First-principles data

delafossite AgInO2 [R-3m] (at 4 GPa) was studied in HSE06@PBE, where its calculated smallest direct gap equals 2.663 eV. Measurements on AgInO2 (3-layer polytype, R-3m) at ambient pressure find a smallest direct gap of 3.0 eV (powder, diffuse reflectance).
Within r2SCAN, orthorhombic MoWSi4 [Cmmm, no. 65] is found to have a bulk modulus B of 226 GPa.
stishovite (silicon(IV) oxide) [P4_2/mnm, no. 136] (-3.6% uniaxial strain along [110]) was studied in PBEsol, where its orientationally averaged effective hole mass (harmonic average) equals 1.153 m_0, its total energy per atom referenced to zero strain equals 20.78 meV/atom and its stress along the uniaxial loading direction (positive for tension) equals -24.00 GPa.
Within Stillinger-Weber (force field), zinc-blende ZnTe (-0.8% biaxial strain in the (001) plane) is found to have a lowest zone-center optical phonon frequency (negative if imaginary) of 280.1 cm^-1.